Calculated properties

According to HSEsol, In3Ag4Sn (space group P-6m2) has an atomic volume of 21 Å³ per atom.
At the PET-OMat-S (machine-learned potential) level, Y3RhAl3Ge2 (space group P-62m) shows an atomic volume of 20 Å³ per atom.
At the HSE06 level, ordered In0.25Al0.75P0.5As0.5 (space group R3m) (+1% biaxial strain in the (0001) plane) shows an atomic volume of 23 Å³ per atom.
According to CAM-B3LYP, AgZnSO4F (space group C2/c) has an atomic volume of 12 Å³ per atom.
According to PET-MAD-S 1.6+D3(BJ) (machine-learned potential), MgTe (space group R3m) has an atomic volume of 33 Å³ per atom. Experimentally, MgTe (P63mc) has a volume of 32.42 Å³/atom (diffraction).
According to r²SCAN, Nb3CN2 (space group Amm2) has an atomic volume of 12 Å³ per atom.
According to MACE-MPA-0 (machine-learned potential), Ag8Pd (space group I4/mmm) has an atomic volume of 18 Å³ per atom.
According to PET-OMat-S (machine-learned potential), RuSnGe (space group F-43m) has an atomic volume of 20 Å³ per atom.